Calculated properties

## Ti4Ni2O (space group Fd-3m)
DFT (r2SCAN) results
magnetic moment: 0.44 μB/atom

## LiClO4 (space group Pnma)
B3LYP results
formation energy: -0.49 eV/atom
expt.: formation enthalpy = -380.7 kJ/mol (298 K)

## ZrSeS (space group P3m1, trigonal), based on the r²SCAN-rVV10 crystal structure
LC-ωPBE results
theoretical least direct gap: 6.57 eV

## ZnSb2O6 (space group P42/mnm, tetragonal)
revPBE results
formation energy: -1.20 eV/atom

## rock-salt YS (space group Fm-3m)
DFT (PBEsol) results
longitudinal speed of sound: 5.83 km/s
transverse speed of sound: 3.11 km/s
Debye temperature: 353 K
expt.: longitudinal speed of sound = 5794 m/s (NaCl type, polycrystal), transverse speed of sound = 3181 m/s (NaCl type, polycrystal), Debye temperature = 370 K (from elastic constants, calculated from measured sound velocities, sound velocity)

## c-Zr3N4
rev-vdW-DF2 results
formation energy: -1.72 eV/atom

## Ge
PET-MAD, Reuss's bound at 300 K, on a structure that the potential relaxed and DFT didn't results
bulk modulus: 58 GPa
expt.: bulk modulus = 75 GPa (diamond, single crystal, adiabatic)

## AgI (space group F-43m), on the r2SCAN+rVV10 structure
HSE06, changed by as much as spin-orbit coupling changes the semilocal one results
theoretical band gap: 2.28 eV
expt.: band gap = 2.8 eV (zincblende)

## RbPSe6 (space group Pca21, orthorhombic)
r2SCAN0 results
lattice constant a: 11.930 Å
lattice constant b: 7.005 Å
lattice constant c: 11.721 Å
expt.: a = 11.776, b = 6.858, c = 11.46 Å (293 K, diffraction, on the paper's own axes)

## scheelite-type SrMoO4
B3LYP results
remark: the highest of several in any direction
LO phonon at Γ: 920 cm⁻¹

## orthorhombic SrPbO3
BLYP results
theoretical band gap: 0.68 eV
expt.: band gap = 1.76 eV (optical)

## FePS3 (space group C2/m, monoclinic)
DFT (PBEsol) results
spin moment of Fe: 0.00 μB
expt.: ordered moment = 4.52 μB (monoclinic layered, single crystal, for Fe, 2 K, single-crystal neutron diffraction)

## kotoite-type Mg3(BO3)2
DFT (PBE) results
static dielectric constant: 7.8
expt.: static permittivity = 7.2 (powder, microwave dielectric measurement)

## KB3O5 (space group P21/c)
r2SCAN+D4 results
lattice constant a: 9.237 Å
lattice constant b: 6.629 Å
lattice constant c: 21.061 Å
cell angle β: 94.64 degrees

## Pt
rev-vdW-DF2 results
elastic constant C33: 323 GPa
elastic constant C44: 63.1 GPa
elastic constant C66: 63.1 GPa
expt.: C44 = 76.5 GPa (single crystal, 300 K)

## Ba3Ta2Se9 (space group P21/c, monoclinic)
RPBE results
remark: it relaxed far from the starting structure
formation energy: -1.24 eV/atom

## barite-type BaCrO4, using the r²SCAN-relaxed structure
hybrid DFT (HSE06) results
theoretical least direct gap: 4.41 eV
expt.: band gap = 2.6 eV

## Sr2Nb2O7 (space group Cmc21, orthorhombic)
r2SCANh results
electronic permittivity: 4.15

## L12 Cu3Au (space group Pm-3m)
RPBE results
volume: 14.0 Å³/atom
expt.: volume = 13.08 Å³/atom (diffraction)

## CaZn2 (space group Imma, orthorhombic)
SCAN results
isotropic shear modulus: 28.8 GPa
isotropic Young's modulus: 73.0 GPa
isotropic Poisson's ratio: 0.267
elastic constant C11: 121 GPa
elastic constant C12: 14.7 GPa
elastic constant C13: 39.7 GPa

## AgCd2GaS4 (space group Pmn21, orthorhombic)
r2SCAN0 results
lattice constant a: 8.182 Å
lattice constant b: 6.905 Å
lattice constant c: 6.611 Å
expt.: a = 8.139, b = 6.939, c = 6.601 Å (293 K, diffraction, on the paper's own axes)

## Ba2YGaTe5 (space group Cmc21, orthorhombic)
BLYP results
volume: 39.5 Å³/atom
expt.: volume = 34.73 Å³/atom (153 K, diffraction)

## NaCl-type SnTe
r2SCAN+D4 results
lattice constant a: 6.339 Å
expt.: a = 6.309 Å (X-ray powder diffraction)

## BSb (space group F-43m), on the r2SCAN structure
DD-RSH-CAM with spin-orbit coupling results
theoretical least direct gap: 3.15 eV